Calculated properties

optB88-vdW predicts that monticellite (calcium magnesium orthosilicate) in Pnma has a shear modulus (isotropic average) of 56.8 GPa, an effective isotropic Young modulus Y of 145 GPa, an isotropic Poisson ratio ν of 0.274, an elastic constant C$_{11}$ of 150 GPa, an elastic constant C$_{12}$ of 77.1 GPa and an elastic constant C$_{13}$ of 59.8 GPa. As measured, it has a shear modulus of 55.2 GPa (monticellite (olivine), single crystal, 298 K, isotropic average). vdW-DF-cx gives indium(III) bromide (InBr$_{3}$) in C2/m a unit-cell parameter a of 6.743 Å, a lattice constant b of 11.673 Å, a c of 6.748 Å and an angle β between lattice vectors a and c of 108.88 °. When InBr3 (C2/m) is measured, a = 6.646, b = 11.641, c = 6.633 Å (diffraction, on the paper's own axes). RPBE gives CsCl-type RuGa a spin moment per Ru atom of 0.00 μ_B. OFR2 predicts that δ-dinickel silicide has a shear modulus (isotropic average) of 68.5 GPa, an effective isotropic Young modulus Y of 186 GPa, an isotropic Poisson ratio ν of 0.356, an elastic constant C$_{11}$ of 245 GPa, an elastic constant C$_{12}$ of 165 GPa and an elastic constant C$_{13}$ of 160 GPa. Experiment gives Ni2Si (Pnma) a Young's modulus of 160.88 GPa. DFT-LDA gives beta-K2SO4-type barium orthosilicate an E$_{form}$ of -3.34 eV per atom. In the lab, Ba2SiO4 (Pnma) shows a formation enthalpy of -549.03 kcal/mol (298 K). r2SCAN+D4 gives NbS$_{2}$Cl$_{2}$ in C2/m a unit-cell parameter a of 6.277 Å, a lattice constant b of 11.117 Å, a c of 6.753 Å and an angle β between lattice vectors a and c of 110.88 °. Experimentally, it has a = 6.278, b = 11.091, c = 6.693 Å (crystal structure determination, on the paper's own axes). rev-vdW-DF2 gives Cr2SiO4 in Fddd an atomic volume of 10.9 A^3/atom. Experiment gives Cr2SiO4 (Fddd) a volume of 10.89 Å³/atom (diffraction). revTPSS predicts that Er3Al5O12 in Ia-3d has an atomic volume of 10.7 A^3/atom. When it is measured, the volume is 10.78 Å³/atom (293 K, diffraction). r2SCANh predicts that Ba$_{5}$In$_{4}$Te$_{4}$S$_{7}$ in Imm2 has a calculated VBM–CBM gap of 2.20 eV. Experiment gives it a band gap of 2.13 eV (optical absorption edge). PBEsol-1/2 gives antifluorite potassium telluride (cell and ions relaxed in r2SCAN+rVV10) a calculated VBM–CBM gap of 3.84 eV. LAK predicts that L12 PdAu3 in Pm-3m has an E$_{form}$ of -0.10 eV per atom. In the lab, PdAu3 (alloy, Fm-3m) shows a formation enthalpy of -32 kJ/mol (298 K, direct reaction calorimetry). DFT-LDA gives zinc-blende ZnS in F-43m a static dielectric constant of 8.8. In experiments on it, the static permittivity is 8.37 (sphalerite, 298 K, at 10 kHz).